Computed values

Task: estimate the DFT (r2SCAN) result for CrB-type nickel monoboride.
Answer: lattice parameter a 2.916 angstrom, cell length b 7.309 angstrom and lattice parameter c 2.964 angstrom
Experimentally, it has a = 2.925, b = 7.396, c = 2.966 Å (diffraction, on the paper's own axes).

Task: estimate the DFT (r2SCAN) result for InAlNSb in P3m1.
Answer: lattice parameter a 3.914 angstrom and lattice parameter c 6.521 angstrom

Task: estimate the DFT (r2SCAN) result for Cu4Zn3 in I4/mmm.
Answer: lattice parameter a 2.966 angstrom and lattice parameter c 19.68 angstrom

Q: What does r2SCAN+rVV10 give for α-bismuth selenide?
A: The lattice parameter a is 4.144 angstrom and the lattice parameter c is 29.26 angstrom.
Experimentally, it has a = 4.15, c = 28.65 Å (Bi2Te3 type).

Q: What does DFT (r2SCAN) give for Y on the Ag site (YAg) in AgAlTe2 (silver aluminum telluride) in I-42d (substitution level 1/10)?
A: The lattice parameter a is 6.430 angstrom, the lattice parameter c is 12.14 angstrom, the average bond length at the dopant site (4 nearest neighbors) is 2.973 angstrom and the relative change in mean atomic volume is 2.071 %.

Q: What does DFT (r2SCAN) give for In2Ga5Sb7 in R3m?
A: The lattice parameter a is 4.424 angstrom and the lattice parameter c is 75.96 angstrom.

Task: estimate the DFT (r2SCAN) result for Si substituting for Ge in kesterite Cu2ZnGeS4 in I-4 (1 in 4).
Answer: lattice parameter a 5.298 angstrom, lattice parameter c 10.47 angstrom, average bond length at the dopant site (4 nearest neighbors) 2.155 angstrom and relative change in mean atomic volume -0.797 %

Q: What does rVV10 give for Ga on the Sn site (GaSn) in Pb2SnBr6 in R-3m (substitution level 1/4)?
A: The lattice parameter a is 4.396 angstrom, the lattice parameter c is 55.85 angstrom, the average bond length at the dopant site (6 nearest neighbors) is 2.870 angstrom and the relative change in mean atomic volume is -1.277 %.